DFT results

Compound & Symmetry & Case & Theory & Remark & Result & experiment \\
\hline
InGa$_2$P$_2$As & P3m1, trigonal & P = 6 GPa & MS2 & - & volume per atom 21.5 Å³ per atom & - \\
ordered HfS$_{0.5}$Se$_{1.5}$ & P$\bar{3}$m1, trigonal & P$\bar{3}$m1 ordering, 12% unlike pairs & PBEsol & doubtful: it includes the strain energy of another functional's geometry & formation energy per atom -1.46 eV/atom & - \\
Nb$_3$CrN$_4$ & C2/m, monoclinic & - & PBEsol & not the ground state & formation energy per atom -0.98 eV/atom & - \\
ordered Sc$_{0.8}$Al$_{0.2}$N & Immm, orthorhombic & - & PET-MAD-S 1.6 (machine-learned potential) & - & volume per atom 10.7 Å³ per atom & - \\
ordered GeS$_{0.5}$Te$_{0.5}$ & Pm, monoclinic & - & LDA & - & volume per atom 23.5 Å³ per atom & - \\
GaAl2AsSb2 & P3m1 & -2.25% biaxial strain in the (0001) plane, other dimensions held & B3PW91 & - & calculated band-gap energy 1.24 eV & - \\
NiPt & P2, monoclinic & - & LAK & - & electronic density of states near the Fermi level (within about 0.2 eV) 0.567 states/eV per atom; DOS spin polarization near E$_F$ -31.53 %; maximum local spin moment 1.140 Bohr magnetons & Ni0.5Pt0.5 (alloy, Fm-3m): ordered moment 0.28 μB (for Ni, magnetic diffuse neutron scattering) \\
spinel MgRh$_2$O$_4$ & Fd$\bar{3}$m, cubic & ε$_{biax}$ = +2% in the (111) plane & PBEsol & - & cell length a 8.579 Å; crystallographic density D$_x$ 6.195 g cm⁻³; mean nearest-neighbour (NN) spacing 2.030 Å; shortest Mg–neighbor distance in the first coordination shell 2.003 Å; maximum distance from Mg to its first-shell neighbors 2.034 Å; strain component in the direction normal to (111) -2.126 % & unstrained MgRh2O4 (Fd-3m): a = 8.53 Å (powder) \\
Ba2Co5Si4 & Cmce & - & PBE & - & formation energy per atom -0.37 eV/atom & - \\
B1 MgTe & - & - & r2SCAN & - & volume per atom 26.3 Å³ per atom & MgTe (P63mc): volume 33.00 Å³/atom (diffraction) \\
Si$_3$C$_5$ & P$\bar{4}$3m, cubic & ε$_{biax}$ = -1.5% in the (001) plane & Tersoff (force field) & - & minimum optical phonon frequency ω$_{min}$ at the Γ point (imaginary modes negative) 724.4 cm⁻¹ & - \\
Na$_2$CaNI & P4/mmm, tetragonal & uniaxial [100] strain of +3% & PBE & - & c-axis length 4.721 Å; crystallographic density D$_x$ 3.170 g cm⁻³; mean nearest-neighbour (NN) spacing 2.630 Å; shortest I–neighbor distance in the first coordination shell 3.412 Å; maximum distance from I to its first-shell neighbors 3.550 Å; average transverse strain -0.526 % & - \\
Y$_6$CoBr$_{10}$ & P$\bar{1}$, triclinic & - & PET-OMat-S (machine-learned potential) & - & volume per atom 32.9 Å³ per atom & - \\
SrZnNF & P4/nmm, tetragonal & - & TPSS & - & electron band mass 0.28 m_0 & - \\
BN & P$\bar{6}$m2, hexagonal & P = 0.5 GPa & GW (G₀W₀@PBE) & - & calculated band-gap energy 5.95 eV & BN (P-6m2) at ambient pressure: optical gap 6.04 eV (deep-UV cryogenic micro-photoluminescence of the exciton) \\
BaHfSi3O9 & P-6c2 & -0.8% biaxial strain in the (0001) plane & r2SCAN & - & volume per atom 14.0 Å³ per atom & unstrained BaHfSi3O9 (P-6c2): volume 14.20 Å³/atom (diffraction) \\
NiCu3Al & R3m & - & PET-OMat-S (machine-learned potential) & without LO-TO splitting & highest Γ-point phonon frequency 325 cm⁻¹ & - \\
Li5ScN2Te & P4/mmm & - & PET-OMat-S (machine-learned potential) & - & C44 18.67 GPa & - \\
MgCdZnTe3 & P3m1 & - & LDA & - & hole conductivity effective mass (directional harmonic mean) 0.233 m_0 & - \\
CaSnCl$_4$ & P4/nmm, tetragonal & P = 3 GPa & LDA & - & hole conductivity effective mass (directional harmonic mean) 1.244 m_0 & - \\
AlGaN2 & P3m1 & - & PBEsol & - & bulk elastic modulus 196 GPa & - \\
ordered In$_{0.5}$Ga$_{0.5}$Se$_{0.25}$Te$_{0.75}$ & Fmm2, orthorhombic & - & PBE & - & volume per atom 30.3 Å³ per atom & - \\
wurtzite ZnSe & - & - & LDA & - & Voigt–Reuss–Hill shear modulus 25.00 GPa; VRH Young's modulus 67.85 GPa; C11 112.4 GPa; C12 66.89 GPa; C13 53.84 GPa & ZnSe (F-43m): shear modulus 28.9 GPa (polycrystal, ultrasonic pulse-echo overlap), Young's modulus 67 GPa (polycrystal, standard CVD) \\
ordered Hf$_{0.5}$Zr$_{0.5}$O$_2$ & Pc, monoclinic & ε$_{biax}$ = +1% in the (100) plane & SevenNet-l3i5 (machine-learned potential) & - & energy relative to the unstrained structure 2.442 meV per atom; mean in-plane normal stress in the tension-positive convention 3.281 GPa & - \\